{"formula": "Hf4NiP", "sg": "#124", "xc": "DFT-PBEsol", "volume [Å³/atom]": 17.4}
{"formula": "α-LiBi", "xc": "DFT-PBEsol", "volume [Å³/atom]": 23.0}
{"formula": "Ag2AlInTe4", "sg": "C2", "xc": "PET-OMat-S (machine-learned potential)", "volume [Å³/atom]": 33.2}
{"formula": "YFe2B2", "sg": "#139", "xc": "PET-OMat-S (machine-learned potential)", "volume [Å³/atom]": 12.3}
{"formula": "ZrHf5C2N4", "sg": "C2/m", "xc": "DFT-PBEsol", "volume [Å³/atom]": 11.8}
{"formula": "ordered Al0.5Ga0.5N", "sg": "#166", "xc": "PET-OMAD-S+D3(BJ) (machine-learned potential)", "volume [Å³/atom]": 8.7}
{"formula": "BaSrBi", "sg": "#44", "xc": "DFT-PBEsol", "volume [Å³/atom]": 40.7}
{"formula": "HfZrSiGeO8", "sg": "#119", "xc": "DFT-PBEsol", "volume [Å³/atom]": 11.2}
{"formula": "Ga2AsBr", "sg": "#31", "xc": "DFT-r2SCAN", "volume [Å³/atom]": 28.6}
{"formula": "halite (sodium chloride)", "xc": "PET-OMAD-S (machine-learned potential)", "volume [Å³/atom]": 22.1, "experimental value": "volume = 22.19 Å³/atom (diffraction)"}
{"formula": "NiRuAl2", "sg": "#123", "xc": "DFT-PBE", "volume [Å³/atom]": 12.8}
{"formula": "Ta2Ti2PN3", "sg": "I4/mmm", "xc": "DFT (LDA)", "volume [Å³/atom]": 11.0}
{"formula": "SnSi2C3", "sg": "#36", "xc": "DFT-PBEsol", "volume [Å³/atom]": 11.9}
{"formula": "Mo2CoS4", "sg": "#12", "xc": "PET-OMat-S (machine-learned potential)", "volume [Å³/atom]": 15.3, "experimental value": "volume = 15.82 Å³/atom (diffraction)"}
{"formula": "Fe3Co", "sg": "Cmmm", "xc": "SevenNet-0 (machine-learned potential)", "volume [Å³/atom]": 11.2}
{"formula": "Sr2Ca4SnGeO2", "sg": "#65", "xc": "SevenNet-0 (machine-learned potential)", "volume [Å³/atom]": 23.8}